Simulation summary

Compound & Symmetry & Case & Theory & Calculated band gap [eV] & experiment \\
\hline
Ta$_8$Si$_3$C & P$\bar{3}$m1, trigonal & - & HSE06 & 0.00 & - \\
Mo$_2$ZnC & P$\bar{6}$m2, hexagonal & - & HSE06 & 0.00 & - \\
Pd$_3$Cu$_2$Ge & Cmmm, orthorhombic & uniaxial [010] strain of -3% & AM05 & 0.00 & - \\
Lu$_4$CNO$_2$ & I4/mmm, tetragonal & - & r2SCAN & 0.00 & - \\
Ca$_4$Au$_4$AsP$_3$ & Imm2, orthorhombic & - & MN12-SX & 0.00 & - \\
2H-MoTe$_2$ & - & under biaxial strain of -3% in the (0001) plane & LDA & 0.68 & unstrained MoTe2 (2H, P63/mmc): band gap = 0.88 eV (300 K, infrared measurement at ambient conditions) \\
Cd$_2$Si$_2$P$_3$Sb & C2, monoclinic & using the Cd$_2$Si$_2$P$_3$As cell parameters & TASK & 1.42 & - \\
zinc-blende BP & F$\bar{4}$3m, cubic & +2% uniaxial deformation along [110], cell otherwise fixed & optPBE-vdW & 1.26 & unstrained BP (F-43m): band gap = 2.0 eV (300 K) \\